DFT results

With r2SCAN meta-GGA, we obtain for monoclinic Al9Ni3La2 (C2/c, No. 15) a mean Bader charge (La) of 1.06 e, a mean Bader charge (Ni) of -2.33 e and a mean Bader charge (Al) of 0.54 e. With r2SCAN meta-GGA, we obtain for hexagonal Ca3SbN (P63/mmc, No. 194) a theoretical least direct gap with spin-orbit coupling of 1.27 eV. With r²SCAN+rVV10, we obtain for trigonal Cd2TeS (P3m1, No. 156) an energy above hull of 52 meV/atom, a cohesive energy of 2.66 eV/atom, a density of 5.39 g/cm³ and a formation energy with spin-orbit coupling of -0.594 eV/atom. Calculations on tetragonal RhWNb6 (I4/mmm, No. 139) with r2SCAN meta-GGA yield a mean Bader charge (Nb) of 0.35 e, a mean Bader charge (W) of -0.76 e and a mean Bader charge (Rh) of -1.32 e. Calculations on Rb2NaU2O7 (Cmcm) with r²SCAN+U shifted to the HSE06 gap yield a refractive index at 589 nm (along a) of 1.96, a refractive index at 589 nm (along b) of 1.98 and a refractive index at 589 nm (along c) of 1.96. Calculations on orthorhombic NiTm2BaO5 (Immm, No. 71) with r²SCAN+U yield a mean Bader basin volume (Ba) of 22.5 Å³, a mean Bader basin volume (Tm) of 12.2 Å³, a mean Bader basin volume (Ni) of 8.3 Å³ and a mean Bader basin volume (O) of 12.7 Å³. With GW (G₀W₀@r²SCAN), we obtain for Ta2O5 (C2) a theoretical least direct gap of 4.50 eV, a quasiparticle weight at valence top of 0.76, a quasiparticle weight at conduction bottom of 0.80, a theoretical band gap with spin-orbit coupling of 4.01 eV and a theoretical least direct gap with spin-orbit coupling of 4.47 eV. In experiments on Ta2O5 (Amm2), the band gap is 4.0 eV (powder, diffuse reflectance). In experiments on Ta2O5 (phase not stated), the band gap is 4.0 eV (n-type). With r2SCAN meta-GGA, we obtain for tetragonal In5Mg2Ca (I4/mmm, No. 139) a states at the Fermi level per eV per atom of its element (Ca 3d) of 0.35, a states at the Fermi level per eV per atom of its element (In 5s) of 0.10 and a states at the Fermi level per eV per atom of its element (In 5p) of 0.36. Calculations on monoclinic AcCO (C2/m, No. 12) with r2SCAN meta-GGA yield an electrons per atom (filled shells, Ac 6d) of 1.2, a band centre from the valence band top (filled shells, Ac 6d) of -1.72 eV, an electrons per atom (filled shells, Ac 5f) of 0.4, a band centre from the valence band top (filled shells, Ac 5f) of -1.19 eV, an electrons per atom (filled shells, C 2p) of 2.8 and a band centre from the valence band top (filled shells, C 2p) of -1.41 eV. With r2SCAN meta-GGA, we obtain for monoclinic SnCuLa2 (P21/m, No. 11) a states at the Fermi level of 0.58 per eV per atom. Calculations on Sc3Zr3PdTe2 (P-62m) with r2SCAN meta-GGA yield an interband ε2 (3 eV) of 12 and an interband ε2 (5 eV) of 9.8. With r2SCAN meta-GGA, we obtain for cubic FeV6Si (Pm-3, No. 200) a formation energy of -0.28 eV/atom.